PET-OMAD-S (machine-learned potential) gives GeS [R3m] a volume of 19.5 Å³ per atom. When GeS (Pnma) is measured, the volume is 20.48 Å³/atom (diffraction).
DFT (PBE) gives intermetallic BaCd [Pm-3m] a volume of 40.0 Å³ per atom.
PET-MAD-S 1.6 (machine-learned potential) gives the rubidium nitride RbN3 [P4/mmm] (biaxial ε∥ = -1.5%, (100) plane) a volume of 19.3 Å³ per atom.
DFT (PBE) predicts that α-Zr2N2S has a volume of 14.8 Å³ per atom. Experiment gives it a volume of 14.43 Å³/atom (diffraction).
r2SCAN meta-GGA gives rock-salt LiCl a volume of 16.5 Å³ per atom. Experiment gives it a volume of 17.00 Å³/atom (diffraction).
DFT (PBE) gives rock-salt ScSb [Fm-3m] a volume of 25.7 Å³ per atom. Experiment gives it a volume of 25.14 Å³/atom (diffraction).
DFT (PBEsol) gives the gallium phosphide GaP a volume of 20.1 Å³ per atom. In the lab, it shows a volume of 20.24 Å³/atom (diffraction).
GFN1-xTB (tight binding) predicts that 3C-SiC [F-43m] (at 3 GPa) has a volume of 11.1 Å³ per atom. When SiC (F-43m) at ambient pressure is measured, the volume is 10.35 Å³/atom (diffraction).
PBE+D3 gives Lu [P6_3/mmc] (external pressure of 0.5 GPa) a volume of 27.4 Å³ per atom. Experimentally, Lu (P63/mmc) at ambient pressure has a volume of 29.50 Å³/atom (diffraction).
DFT (PBEsol) predicts that the sodium yttrium selenide NaYSe2 [R-3m] has a volume of 25.0 Å³ per atom.
PET-OMAD-S (machine-learned potential) gives NbAs [P-6m2] a volume of 17.1 Å³ per atom. When NbAs (I41md) is measured, the volume is 17.39 Å³/atom (diffraction).
spline MEAM (force field) gives hexagonal diamond Si [P63/mmc] (+3% biaxial strain in the (0001) plane) a volume of 21.0 Å³ per atom. As measured, unstrained Si (Fd-3m) has a volume of 20.02 Å³/atom (298 K, diffraction).
r2SCAN meta-GGA predicts that Mg2Si [Fm-3m] (-1% biaxial strain in the (110) plane) has a volume of 20.8 Å³ per atom. Experiment gives unstrained Mg2Si (Fm-3m) a volume of 21.34 Å³/atom (diffraction).
GFN1-xTB (tight binding) predicts that Ga2AlAs3 [I-4m2] has a volume of 23.2 Å³ per atom.
DFT (PBEsol) predicts that the lithium zirconium nitride Li2ZrN2 [P-3m1] has a volume of 10.0 Å³ per atom.
CHGNet 0.3.0 (machine-learned potential) gives rhombohedral double perovskite IrLaBa2O6 a volume of 16.2 Å³ per atom.
DFT (PBEsol) predicts that the lanthanum sulfide La2S3 [P-3m1] has a volume of 25.6 Å³ per atom. In the lab, La2S3 (Pnma) shows a volume of 25.78 Å³/atom (diffraction).
r2SCAN meta-GGA predicts that the zirconium vanadium carbide ZrVC2 [P4/mmm] has a volume of 11.1 Å³ per atom.
PBE+D3 predicts that BN [F-43m] (+1.5% biaxial strain in the (001) plane) has a volume of 6.0 Å³ per atom. In experiments on unstrained BN (F-43m), the volume is 5.91 Å³/atom (diffraction).
r2SCAN meta-GGA predicts that MoSi2C3 [P3m1] has a volume of 11.2 Å³ per atom.
DFT (PBEsol) gives A15 V3Sb a volume of 14.4 Å³ per atom. Experiment gives it a volume of 14.71 Å³/atom (diffraction).
r2SCAN meta-GGA predicts that SrAlSiH [P3m1] has a volume of 19.1 Å³ per atom.
DFT (PBEsol) gives InAl2As3 [I-4m2] a volume of 24.6 Å³ per atom.
DFT (PBEsol) predicts that ordered Zn0.5Cd0.5S [P-4m2] has a volume of 21.9 Å³ per atom.
PET-OMAD-S (machine-learned potential) gives RuCoNiAl3 [P4mm] a volume of 12.1 Å³ per atom.
SevenNet-l3i5 (machine-learned potential) gives LaCuSe2 [R-3m] a volume of 33.9 Å³ per atom. When LaCuSe2 (P21/c) is measured, the volume is 23.06 Å³/atom (diffraction).
MACE-MPA-0 (machine-learned potential) predicts that the hafnium tantalum niobium nitride HfTaNbN3 [I4mm] has a volume of 11.3 Å³ per atom.
DFT (PBEsol) predicts that the strontium calcium cadmium phosphide SrCaCd4P4 [C2/m] has a volume of 22.5 Å³ per atom.
r2SCAN meta-GGA gives the niobium carbide NbC [P6_3/mmc] a volume of 11.2 Å³ per atom. As measured, NbC (Fm-3m) has a volume of 11.16 Å³/atom (diffraction).
rigid-ion Morse (force field) predicts that ordered Si0.25Ge0.75O2 [Immm] has a volume of 9.1 Å³ per atom.
PET-OMAD-S (machine-learned potential) predicts that intermetallic TiWIrCu [P4mm] has a volume of 14.3 Å³ per atom.
EAM (force field) predicts that Ti2TaAl5 [P4/mmm] has a volume of 17.1 Å³ per atom.